DFT results

## sodium selenate (space group Cmcm, No. 63), [010] axis strained uniaxially by +1.5%
GLLB-SC results
calculated minimum vertical band gap: 6.975 eV

## scandium niobium boride Sc₂NbB₆ (space group P6/mmm, No. 191)
rSCAN results
E_f: -0.97 eV per atom

## Sr2CrTaO6 (space group Fm-3m), spins ferromagnetic
r²SCAN results
E_f: -3.17 eV per atom

## hafnium cadmium carbide Hf₄CdC₃ (space group P6₃/mmc, No. 194), in the Ti₄CdC₃ lattice
r²SCAN results
average nearest-neighbour interatomic distance: 2.247 Å
Hf-site bond distance averaged over the first neighbor shell: 2.192 Å

## Nb-Au compound Nb₈Au (space group I4/mmm, No. 139), (001) in-plane biaxial strain of +2%, no out-of-plane cell relaxation
PBEsol results
calculated bandgap: 0.00 eV

## C₄H₅N₂O₃P (space group P2₁/c, No. 14)
rVV10 results
calculated bandgap: 2.62 eV

## RbGeO (space group I4/mmm), at 3 GPa
HSE06 results
DOS within ~0.2 eV of EF: 0.135 states/eV per atom

## Pd-Cu-Sn compound Pd₉CuSn₂ (space group P4/mmm, No. 123)
PET-OMat-S (machine-learned potential) results
polycrystalline shear modulus in the Voigt-Reuss-Hill approximation: 40.76 GPa
polycrystalline Young's modulus (Hill): 112.0 GPa
elastic stiffness coefficient c11: 177.2 GPa
elastic stiffness coefficient c12: 129.2 GPa
elastic stiffness coefficient c13: 135.0 GPa
elastic stiffness coefficient c33: 172.3 GPa

## Rh8CuNi (space group P4/mmm)
MS-PBEl results
DOS within ~0.2 eV of EF: 1.277 states/eV per atom

## VZnHgGa (space group Pmmm)
r²SCAN results
length of lattice vector a: 3.865 Å
b lattice parameter: 3.912 Å
lattice constant c: 4.136 Å
mass per unit volume: 10.27 g cm⁻³
average nearest-neighbour interatomic distance: 2.750 Å

## SnGe3Se3Te (space group Pm), +2.4% biaxial strain in the (001) plane, other dimensions held
rev-vdW-DF2 results
directional harmonic mean hole mass ⟨1/mh*⟩⁻¹: 0.437 mₑ
ΔE vs. the undeformed cell: 6.570 meV/atom
half-trace of the in-plane stress tensor (compression negative): 1.674 GPa

## Sr₄PBiS (space group I4mm, No. 107)
HSE06 results
calculated bandgap: 1.05 eV

## ordered Ni₅Sn₀.₅Si₀.₅Se₂ (space group Cmmm, No. 65), [001] axis strained uniaxially by -0.8%
rev-vdW-DF2 results
average volume per atom: 14.7 Å³ per atom

## hafnium carbide Hf₂C₃ (space group Cmcm, No. 63)
PBEsol results
R at 589 nm: 52.84 %
index of refraction n for 589 nm light: 2.873
extinction coefficient at 589 nm: 3.061
index of refraction n for 193 nm light: 1.993
extinction coefficient at 193 nm: 1.978

## murdochite-type Mg₆MnO₈
r²SCAN results
max. atomic spin moment ms: 2.661 μB

## tantalum selenide Ta₂Se₃ (space group P2₁/m, No. 11), [100] axis strained uniaxially by +1%
AM05 results
calculated bandgap: 0.00 eV

## inverse perovskite Ti₃InN, [001] axis strained uniaxially by -2.4%
SevenNet-l3i5+D3(BJ) (machine-learned potential) results
ΔE vs. the undeformed cell: 5.192 meV/atom
σ (uniaxial, tension positive): -4.876 GPa

## high quartz (silica), [0001] axis strained uniaxially by -2.4%
r²SCAN results
average volume per atom: 13.6 Å³ per atom
experiment: unstrained SiO2 (P6222): volume 13.23 Å³/atom (diffraction)

## LaZn₂GeP (space group Cmcm, No. 63)
r²SCAN results
average volume per atom: 20.5 Å³ per atom

## lithium lanthanum telluride LiLaTe₂ (space group R3̄m, No. 166)
r²SCAN results
θD from elastic constants: 183.3 K

## Co-Al compound CoAl₅ (space group P6̄2m, No. 189)
WC results
DOS within ~0.2 eV of EF: 0.675 states/eV per atom

## zircon-type LuVO4 (space group I41/amd), -0.5% uniaxial strain along [110]
PBEsol results
ΔE vs. the undeformed cell: 0.098 meV/atom
σ (uniaxial, tension positive): -0.375 GPa

## yttrium nickel palladium arsenide Y₂NiPdAs₂ (space group Pmc2₁, No. 26), [010] axis strained uniaxially by +1.6%
HSEsol results
calculated bandgap: 0.00 eV

## calcium chromium arsenide Ca₂CrAs₃ (space group P1̄, No. 2)
PBEsol+DMFT results
largest long-lived d-shell local moment in the paramagnetic state: 0.824 μB
max. instantaneous d moment: 2.201 μB
quasiparticle mass renormalization: 1.649

## scandium indium carbide ScIn₃C₃ (space group P6₃/mmc, No. 194)
PBEsol results
frequency of the lowest Γ-point optical mode (negative values denote imaginary frequencies): 50.78 cm⁻¹

## CrB-type manganese monoboride, ε_biax = -0.8% in the (010) plane
PBEsol results
length of lattice vector a: 2.889 Å
b lattice parameter: 7.569 Å
lattice constant c: 2.912 Å
mass per unit volume: 6.857 g cm⁻³
average nearest-neighbour interatomic distance: 1.959 Å
smallest first-neighbour distance of manganese: 2.125 Å
experiment: MnB (Cmcm): a = 3.01, b = 7.639, c = 2.942 Å (single crystal, single-crystal X-ray diffraction, on the paper's own axes); unstrained MnB (orthorhombic, Pnma): density 6.45 g/cm³

## Y-Ni-In compound YNiIn₅ (space group P4/mmm, No. 123)
PBEsol results
E_f: -0.35 eV per atom

## In2B2PAs3 (space group Cm), +0.75% biaxial strain in the (010) plane
HSE03 results
calculated minimum vertical band gap: 0.270 eV

## Ag3HfCl7 (space group Cm)
HSE06 results
calculated bandgap: 4.02 eV

## Cr-Ni compound Cr₃Ni (space group Pm3̄n, No. 223), ε_biax = +1% in the (001) plane
r2SCAN+rVV10 results
R at 589 nm: 71.20 %
index of refraction n for 589 nm light: 3.451
extinction coefficient at 589 nm: 5.303
index of refraction n for 193 nm light: 0.837
extinction coefficient at 193 nm: 2.402

## copper germanide CuGe₂ (space group C2/m, No. 12)
PBEsol results
mean Cu-site bond distance (CN = 11): 2.793 Å

## Ba-Sr-Pb compound BaSrPb (space group P4/nmm, No. 129)
N12 results
polycrystalline shear modulus in the Voigt-Reuss-Hill approximation: 10.20 GPa
polycrystalline Young's modulus (Hill): 26.04 GPa
elastic stiffness coefficient c11: 32.20 GPa
elastic stiffness coefficient c12: 9.23 GPa
elastic stiffness coefficient c13: 14.28 GPa
elastic stiffness coefficient c33: 35.76 GPa